Crystal	Space group	Case	Method	Atomic volume [Å^3/atom]	lab value
RhBaSeO₆	P312, no. 149	-	MACE-MPA-0 (machine-learned potential)	15	-
Rh₄MnHf₅	P4/mmm, no. 123	-	HSE03	17	-
HfTaNb4B8	C2/m	-	PET-MAD-S 1.6 (machine-learned potential)	11	-
LaH2Cl	R-3m	-	rev-vdW-DF2	17	-
Ni₆SiSb	P4/mmm, no. 123	-	MACE-MPA-0 (machine-learned potential)	12	-
ScYSe₂O₆F₂	Pm, no. 6	ε_biax = +0.8% in the (010) plane	GGA-PBEsol	15	-
Pd₄MoW	P4/mmm, no. 123	-	GGA-PBEsol	15	-
La₂C₂N₄ClF	Pm, no. 6	-	N12	15	-
InPd₇	I4/mmm, no. 139	-	GFN1-xTB (tight binding)	16	-
SnPb₄S₅	R3̄m, no. 166	-	GGA-PBEsol	25	-
VRe8	I4/mmm	-	GGA-PBEsol	14	-
MgScAu4Zn2	R-3m	R-3m order with 50% unlike pairs	r²SCAN	17	-
Sn₂NbSe₂S₄	C2/m, no. 12	ε_biax = -0.75% in the (001) plane	r2SCAN+D3(BJ)-ATM	23	-
HgTe	F-43m	-2% biaxial strain in the (110) plane	LDA	33	unstrained HgTe (F-43m): volume 33.50 Å³/atom (diffraction)
ZrHfBa₂F₁₂	C222, no. 21	ε_biax = +1% in the (100) plane	GGA-PBEsol	15	-
GaFe	Pm-3m	-	PET-OMat-S (machine-learned potential)	12	GaFe (R-3m): volume 13.33 Å³/atom (diffraction)